Calculated properties

| Formula | Space group | System | Theory | Volume [Å³/atom] | lab value |
|---|---|---|---|---|---|
| C15 CaAl2 | Fd-3m | - | CHGNet 0.3.0 (machine-learned potential) | 21.4 | volume 21.49 Å³/atom (diffraction) |
| B2 nickel monoaluminide | No. 221 | +0.8% equibiaxial strain in (111) | DFT (PBE) | 12.3 | unstrained NiAl (Pm-3m): volume 11.96 Å³/atom (diffraction) |
| GaAlN2 | No. 156 | P3m1 ordering, 33% unlike pairs | PBE+D3 | 11.3 | - |
| indium monosulfide | No. 12 | +1% equibiaxial strain in (001) | PET-MAD-S 1.6+D3(BJ) (machine-learned potential) | 22.9 | unstrained InS (Pnnm): volume 23.29 Å³/atom (diffraction) |